NaCl-type protactinium mononitride; r2SCAN meta-GGA; shear modulus 101 GPa; Young's modulus of elasticity 265 GPa
chalcopyrite magnesium silicon diphosphide (space group I-42d, tetragonal); evGW0 from r²SCAN; lowest direct quasiparticle bandgap at the evGW₀ level 2.43 eV [experiment: band gap = 2.34 eV (chalcopyrite, UV-vis-NIR transmittance)]
trigonal ordered Cd0.25Zn0.75O (space group P3m1, trigonal); r2SCAN meta-GGA; formation enthalpy -1.48 eV atom⁻¹
orthorhombic Ag2S3 (space group Fdd2, orthorhombic); HSE06, of the electrons alone, at long wavelengths; optical anisotropy Δn 0.447; n 2.227
α-tin(II) sulfide; r²SCAN+rVV10; formation enthalpy -0.53 eV atom⁻¹ [experiment: formation enthalpy = -100 kJ/mol (298 K)]
monoclinic Lu2MoO6 (space group C2/c, monoclinic), gap: HSE06, wavelength: 589, thickness: 500; r2SCAN meta-GGA; calculated Kane energy at the minimum direct band gap 0.00 eV
orthorhombic Hg2BeTe3 (space group Cmc2_1, orthorhombic), temperature: 300; HSE06 hybrid DFT; mean lattice contribution to the thermal conductivity at 300 K with all elements monoisotopic (Boltzmann equation, HSE06) 1.26 W m⁻¹ K⁻¹; four-phonon scattering fraction for heat-carrying phonons at 300 K (BTE, HSE06) 24.6 %; phonon mean-free-path at a normalised accumulated thermal conductivity of 0.5 at 300 K (Peierls–Boltzmann equation, HSE06) 116.6 nm
tetragonal AgZn2InS4 (space group I-42m, tetragonal); Boltzmann equation in r²SCAN; relative coherence contribution to the lattice thermal conductivity at 300 K (BTE, r2SCAN) 2.91 %; ratio of the largest to the smallest principal lattice thermal conductivity at 300 K calculated with r2SCAN 1.04; lattice thermal conductivity along the least conductive direction at 300 K (r2SCAN) 3.47 W m⁻¹ K⁻¹; r2SCAN average phonon linewidth-to-frequency ratio at 300 K 1.4 %; isotropic average of the lattice thermal conductivity tensor at 300 K (Boltzmann transport, r2SCAN meta-GGA) 3.56 W m⁻¹ K⁻¹